DFT results

formula	space group	theory	heat of formation [eV per atom]	experiment
La2Ti3O7Se2	Cmc2_1	hybrid DFT (HSE06)	-3.00	-
Pt2SbTe	Pmmn	DFT (r2SCAN)	-0.31	-
BaScSbS	P4/nmm	r2SCAN+rVV10	-1.69	-
SnIr2Te2Se	P2_1	r2SCAN+rVV10	-0.43	-
KHf2N3	I4/mmm	r2SCANh	-1.61	-
Na6TiO4(O2)2	P2_1/m	DFT (r2SCAN)	-1.65	-
TiWC2	R3m	DFT-PBEsol	-0.57	-
Cu7Ge	P-6m2	DFT (r2SCAN)	0.00	-
CsZr12Si12Te7Se5I	Amm2	r2SCAN+rVV10	-1.08	-
KTi9Nb3Al2Sn2Bi2	C2/m	DFT (r2SCAN)	-0.32	-
Ca2TeSe	Pmmn	r2SCAN+rVV10	-2.11	-
Li11Mg2N5	P6_3/mmc	DFT (r2SCAN)	-0.53	-
Zr16Nb3N19	R-3	DFT (r2SCAN)	-1.81	-
zirconium dialuminide (ZrAl2)	I4_1/amd	DFT (r2SCAN)	-0.57	ZrAl2 (P63/mmc): formation enthalpy = -147 kJ/mol (298.15 K, value recommended from a review of earlier thermodynamic measurements)
Ag2CdGeS4	Pc	HSEsol	-0.45	-
Cd3TeSe2	I-4m2	r2SCAN+rVV10	-0.65	-
Zr7Ni8Sb8	F-43m	DFT (r2SCAN)	-0.73	-
Sr3Hf2O7	Ccce	r2SCAN+rVV10	-3.59	-
Bi4Ge5BO17F	P1	r2SCANh	-1.75	-
GeSi2O6	C2/c	DFT (r2SCAN)	-2.58	-
SrAgScTeO6	P2_1	DFT (r2SCAN)	-2.19	-
Sr4La2Bi2Mg3NiTa4O24	P-1	DFT (r2SCAN)	-2.97	-
TiGa2Ge	I4/mmm	DFT (r2SCAN)	-0.28	-
Na2SiH6	P4_2/mnm	DFT (r2SCAN)	-0.12	-
Cs2MgBr2Cl2	I4/mmm	DFT (r2SCAN)	-2.12	-
PtGe3O8	P2	DFT (r2SCAN)	-1.48	-
Cs6BaBi4Zr4O18	P2/m	DFT (r2SCAN)	-2.34	-
Tl2ZnTe2	Ibam	r2SCAN+rVV10	-0.37	-
Ba2Ca2Ni13	R-3m	DFT (r2SCAN)	-0.03	-
WMoC2	P-6m2	DFT (r2SCAN)	-0.17	-
TaW3N6	P6_3/mcm	DFT (r2SCAN)	-0.78	-
CsTaW3Te2S6	P6_3/mmc	r2SCAN+rVV10	-0.92	-